First-principles data

BaMg₃Ge₈O₂₀ (Pm, No. 6) by DFT (PBEsol) → volume 11 Å³/atom
GaAlPAs (Cm) by r2SCAN meta-GGA → volume 22 Å³/atom
hexagonal tantalum diboride by DFT-LDA → volume 9 Å³/atom; vs experiment: volume 8.93 Å³/atom (diffraction)
Ir₃Pt₅ (P4/mmm, No. 123) by r²SCAN-L → volume 15 Å³/atom
MgCdSn₄O₆ (Pm, No. 6), -2% (001) biaxial strain by MACE-MPA-0+D3(BJ) (machine-learned potential) → volume 17 Å³/atom
CaLaIn₄ (F4̄3m, No. 216) by MACE-MPA-0 (machine-learned potential) → volume 28 Å³/atom
TiTa₂Mo (P4₂/mmc, No. 131) by EAM (force field) → volume 17 Å³/atom
LaZr2Al (Cmcm) by MACE-MPA-0 (machine-learned potential) → volume 26 Å³/atom
ZrRuCoGa (F4̄3m, No. 216) by PET-OMat-S (machine-learned potential) → volume 15 Å³/atom
Cu2NiMoO6 (R3) by optB88-vdW (remark: doubtful) → volume 11 Å³/atom
TaCr₂AlC₂ (P6₃/mmc, No. 194) by PET-OMat-S (machine-learned potential) → volume 12 Å³/atom
Li₂HgBr₄ (Fmm2, No. 42) by HSE06 hybrid DFT → volume 30 Å³/atom